Calculated properties

| formula | symmetry | system | method | remark | result | experiment |
|---|---|---|---|---|---|---|
| Ti3GaC2 | P6_3/mmc | - | r2SCAN | - | bulk resistivity at room temperature 18.6 μΩ·cm | - |
| Si5C3SnGe | Cm | - | HSE06 | doubtful: the cell and its end members may not have kept one structure | E_mix (ref. Si5C3Ge2 and Si5C3Sn2, both Imm2) 14.73 meV per atom | - |
| InSbSeTe2 | C2/m | - | HSE06+D3(BJ) | - | volume 28.3 Å³ per atom | - |
| La2AlPb | Amm2 | - | HSE06 | - | compression modulus 54 GPa | - |
| InAl4As2Sb3 | Cm | uniaxial strain ε = -2% along [010] | r2SCAN | - | lowest zone-center optical phonon frequency (negative if imaginary) 43.96 cm^-1 | - |
| VGe | P2_13 | - | LAK | - | calculated E_gap 0.00 eV | - |
| Rb2NaCaF6 | Fm-3m | at a pressure of 3 GPa | r2SCAN | doubtful: a missing or small moment may come from starting with too little spin, or none | calculated E_gap 0.00 eV | - |
| PbNbP2O8 | C2/m | at the lattice parameters of BaNbP2O8 | PBEsol | - | lowest zone-center optical phonon frequency (negative if imaginary) -50.45 cm^-1 | - |
| In2BiSbS2 | Cm | -3% uniaxial strain along [010], other dimensions held | LDA | - | calculated min. direct gap 0.606 eV | - |
| Ta3Mg | P4/mmm | at the lattice parameters of Ta3In | HSE06 | without LO-TO splitting | top zone-centre optical mode 288 cm^-1 | - |
| Ti2ZnN | C2/m | - | optPBE-vdW | - | DOS near E_F (about ±0.4 eV) 0.624 states/eV per atom | - |
| PtSi | P4/nmm | - | PBEsol | - | elastic modulus C33 440.8 GPa; elastic modulus C44 98.10 GPa; Hill-averaged Poisson ratio 0.316; longitudinal acoustic velocity (polycrystalline average) 4.942 km/s; transverse acoustic velocity v_T in polycrystalline form 2.562 km/s; elastic-constant Debye temperature T_D 351.4 K | - |
| Co2PtNiAlSi | I212121 | -1% biaxial strain in the (100) plane | PET-OMAD-S (machine-learned potential) | - | lowest zone-center optical phonon frequency (negative if imaginary) 85.07 cm^-1 | - |
| Ga2Al2As2PSb | P2 | - | PET-OMAD-S (machine-learned potential) | - | volume 23.6 Å³ per atom | - |
| Al2BiSbO8 | Cmmm | - | LDA | - | volume 10.4 Å³ per atom | - |
| Sn2Ge5Si | P3m1 | uniaxial strain ε = +3% along [0001] | r2SCAN | - | volume 26.0 Å³ per atom | - |
| CrAu3 | Pm-3m | - | OFR2 | not the ground state | magnetic moment per atom 0.00 μ_B/atom | - |
| Ba2Zn | Amm2 | at the lattice parameters of Ba2Au | HISS | - | DOS near E_F (about ±0.2 eV) 0.850 states/eV per atom; Fermi velocity averaged over the Fermi surface 2.692 10⁵ m/s | - |
| BaAg2Al | R-3m | at the lattice parameters of BaCu2Al | vdW-DF3-opt2 | - | DOS near E_F (about ±0.2 eV) 0.512 states/eV per atom; Fermi velocity averaged over the Fermi surface 6.196 10⁵ m/s | - |
| In2MnZnF6 | Fm-3m | ε_biax = -1% in the (110) plane | r2SCAN | - | volume 14.4 Å³ per atom | - |
| Cs2SrOsO6 | Fm-3m | - | WC | - | calculated E_gap 1.19 eV | - |
| NaLi2Se2S7 | Imm2 | - | PBEsol | - | volume 20.3 Å³ per atom | - |
| OsTeSe | Pmn2_1 | - | mTASK | - | conduction-band effective mass 0.40 m₀ | - |
| Sc2PBi | P63/mmc | at 2 GPa | LDA | without LO-TO splitting | top zone-centre optical mode 357 cm^-1 | - |
| AsSI | C2/m | - | vdW-DF3-opt2 | - | lowest zone-center optical phonon frequency (negative if imaginary) -36.09 cm^-1 | - |
| Ti3TaN | Pm-3m | - | SCAN | doubtful: it includes the strain energy of another functional's geometry | ΔH_f -0.82 eV atom⁻¹ | - |
| Cu3PSe4 | P-43m | +1% (001) biaxial strain, out-of-plane dimension fixed | SevenNet-l3i5 (machine-learned potential) | - | lowest zone-center optical phonon frequency (negative if imaginary) 40.55 cm^-1 | - |
| Ca2IrGaN | P4/mmm | - | PET-OMat-S (machine-learned potential) | - | lowest zone-center optical phonon frequency (negative if imaginary) 26.11 cm^-1 | - |
| PbSe2 | Pa-3 | +2.4% (111) biaxial strain, out-of-plane dimension fixed | GFN1-xTB (tight binding) | without LO-TO splitting | top zone-centre optical mode 290 cm^-1 | - |
| CaC2-II | - | - | r2SCAN | - | volume 16.2 Å³ per atom | CaC2 (P-1): volume = 16.32 Å³/atom (diffraction) |
| BaSrSi | F-43m | - | PBEsol | - | longitudinal acoustic velocity (polycrystalline average) 3.402 km/s; transverse acoustic velocity v_T in polycrystalline form 1.839 km/s; elastic-constant Debye temperature T_D 181.1 K | - |
| ZrCu2SiGe | Cmcm | - | HSE06 | - | longitudinal acoustic velocity (polycrystalline average) 5.487 km/s; transverse acoustic velocity v_T in polycrystalline form 2.817 km/s; elastic-constant Debye temperature T_D 381.6 K | - |